## germanium (Ge) (P4_32_12)
DFT-HSE06 results
computed widest gap in the density of states around EF: 0.936 eV
computed energy gap between occupied and unoccupied states: 0.936 eV

## In6SSe8 (Cm), neutral indium monovacancy (site 2 of 6), 45-atom cell
HSE06+D3(BJ) results
remark: doubtful: the cells may differ in a second way, such as a distortion that only some of them made, so their differences needn't come from the stated change
computed widest gap in the density of states around EF: 1.033 eV
computed energy gap between occupied and unoccupied states: 0.000 eV

## LaAlGeO5 (C2/c), nitrogen incorporated on the oxygen sublattice (3-fold site), 1 in 20
r²SCAN+D3(BJ) results
computed widest gap in the density of states around EF: 1.691 eV
computed energy gap between occupied and unoccupied states: 1.691 eV

## KIO3 (R3), N substituting for O (site 2 of 4), 1 in 24
HISS results
remark: doubtful
computed widest gap in the density of states around EF: 3.208 eV
lab value: undoped KIO3 (P1): optical gap 4.02 eV (single crystal, 298 K, optical absorption edge)

## In3P2As (P-4m2), gallium incorporated on the indium sublattice (site 2 of 3), 1 in 24
DD-r²SCANH results
computed widest gap in the density of states around EF: 1.059 eV
computed energy gap between occupied and unoccupied states: 1.059 eV

## Ba3Mg2As4 (C2/m), strontium incorporated on the barium sublattice (6-fold site), 1 in 12
PBE0 results
remark: doubtful: the run may have ended in a false, metastable or unconverged electronic or spin state
computed widest gap in the density of states around EF: 0.446 eV
computed energy gap between occupied and unoccupied states: 0.446 eV

## SrCaPI (R3m), bromine incorporated on the iodine sublattice, 14.3% Br
DD-RSH-CAM results
computed widest gap in the density of states around EF: 2.756 eV
computed energy gap between occupied and unoccupied states: 2.756 eV

## Re6Cl17F (Cm)
DSH results
computed widest gap in the density of states around EF: 2.193 eV
computed energy gap between occupied and unoccupied states: 2.193 eV

## ordered In0.75Ga0.25Se0.5S0.5 (P3m1)
DD-r²SCANH results
computed widest gap in the density of states around EF: 1.740 eV
computed energy gap between occupied and unoccupied states: 1.740 eV

## montroydite (HgO) (Pnma)
DFT (LDA) results
computed widest gap in the density of states around EF: 1.243 eV
computed energy gap between occupied and unoccupied states: 1.243 eV
lab value: band gap 1.9 eV (montroydite)

## Fr4OCl2 (I4/mmm), phosphorus incorporated on the oxygen sublattice, 1 in 5
DFT-r2SCAN results
remark: doubtful: the moment doesn't fit the electron count, so bands are partly filled on this k-mesh
computed widest gap in the density of states around EF: 0.582 eV
computed energy gap between occupied and unoccupied states: 0.000 eV

## Cu2TlAlSe4 (I-42m), Cd substituting for Cu, 1 in 8
DFT-PBEsol results
computed widest gap in the density of states around EF: 0.476 eV
computed energy gap between occupied and unoccupied states: 0.000 eV

## chalcopyrite magnesium germanium phosphide
HISS results
computed widest gap in the density of states around EF: 2.391 eV
computed energy gap between occupied and unoccupied states: 2.391 eV
lab value: MgGeP2 (sphalerite, F-43m): band gap 2.0 eV

## α-germanium monosulfide, bismuth incorporated on the germanium sublattice, 1 in 16
DFT-r2SCAN results
computed widest gap in the density of states around EF: 0.821 eV
computed energy gap between occupied and unoccupied states: 0.000 eV
lab value: undoped GeS (orthorhombic, Pnma): band gap 1.65 eV (direct)

## BaYAgS2Se (Cmcm), neutral selenium monovacancy, 36-atom cell
DFT-PBEsol results
computed widest gap in the density of states around EF: 0.979 eV
computed energy gap between occupied and unoccupied states: 0.979 eV

## Rb3TeF (Pm-3m), Sb substituting for Te, 1 in 7
DD-PBE0 results
computed widest gap in the density of states around EF: 2.196 eV
computed energy gap between occupied and unoccupied states: 0.000 eV
net spin magnetic moment per cell: 1 μB
max. atomic spin moment ms: 0.734 μB

## rutile GeO2 (P42/mnm)
r²SCAN50 results
computed widest gap in the density of states around EF: 7.680 eV
computed energy gap between occupied and unoccupied states: 7.680 eV
lab value: band gap 4.68 eV (rutile)

## SrBi2SnO6 (R3), indium incorporated on the tin sublattice, 1 in 4
DFT-PBEsol results
computed widest gap in the density of states around EF: 2.614 eV
computed energy gap between occupied and unoccupied states: 0.000 eV

## Hg2Sb12Se7Te14 (R3), far pair
HSE06+D3(BJ) results
computed widest gap in the density of states around EF: 0.555 eV

## MnAuO3 (P21/m)
DFT-HSE06 results
remark: not the ground state
computed widest gap in the density of states around EF: 2.008 eV
computed energy gap between occupied and unoccupied states: 2.008 eV
max. atomic spin moment ms: 3.465 μB

## gold(I) iodide (AuI) (Cmme), tellurium incorporated on the iodine sublattice, 1 in 16
HSE06+D3(BJ) results
computed widest gap in the density of states around EF: 1.123 eV
net spin magnetic moment per cell: 1 μB
max. atomic spin moment ms: 0.586 μB

## ordered Na0.5Li0.5YF4 (Cmcm), oxygen incorporated on the fluorine sublattice (next to 1 Na and 2 Y), 1 in 16
DFT-PBEsol results
computed widest gap in the density of states around EF: 4.998 eV
computed energy gap between occupied and unoccupied states: 0.947 eV

## YInSe2 (R-3m), neutral H interstitial, 28-atom cell
BLYP results
computed widest gap in the density of states around EF: 0.984 eV
computed energy gap between occupied and unoccupied states: 0.000 eV

## MgCd3S3Te (Cm)
DFT (LDA) results
computed widest gap in the density of states around EF: 0.397 eV
computed energy gap between occupied and unoccupied states: 0.397 eV

## ramsdellite TiO2 (Pnma)
DFT-HSE06 results
computed widest gap in the density of states around EF: 4.143 eV
computed energy gap between occupied and unoccupied states: 4.143 eV
lab value: TiO2 (anatase, I41/amd): band gap 3.21 eV (powder, UV-vis diffuse reflectance)

## Hg2Zn2S3Se (Pm), neutral S vacancy (site 1 of 3), 32-atom cell
M05 results
computed widest gap in the density of states around EF: 3.043 eV
computed energy gap between occupied and unoccupied states: 3.043 eV

## Cd5ZnS5Te (P3m1), neutral sulfur monovacancy (site 2 of 5), 36-atom cell
DFT-HSE06 results
computed widest gap in the density of states around EF: 0.822 eV
computed energy gap between occupied and unoccupied states: 0.822 eV

## BaZrO3 (I4/mcm), Pt substituting for Zr, 1 in 8
RS-DDH results
computed widest gap in the density of states around EF: 4.296 eV
computed energy gap between occupied and unoccupied states: 4.296 eV
lab value: undoped BaZrO3 (cubic perovskite, Pm-3m): band gap 5.3 eV

## RhAlCl6, cobalt incorporated on the rhodium sublattice in a sheet, 1 in 4
DFT-PBEsol results
computed widest gap in the density of states around EF: 1.454 eV
computed energy gap between occupied and unoccupied states: 1.454 eV

## ordered In0.6Ga0.4As0.8Sb0.2 (Cm)
DFT-HSE06 results
computed widest gap in the density of states around EF: 0.503 eV
computed energy gap between occupied and unoccupied states: 0.503 eV

## ordered Sc0.5In0.5N (C2/c), neutral scandium-on-indium antisite, 32-atom cell
DFT-HSE06 results
computed widest gap in the density of states around EF: 2.643 eV
computed energy gap between occupied and unoccupied states: 2.643 eV

## CuBS2 (I-42d), In substituting for B, 1 in 8
DFT-HSE06 results
computed widest gap in the density of states around EF: 2.902 eV
computed energy gap between occupied and unoccupied states: 2.902 eV
lab value: CuBS2 (I-42d): optical gap 3.61 eV (at an unstated temperature, by diffuse reflectance, on a powder)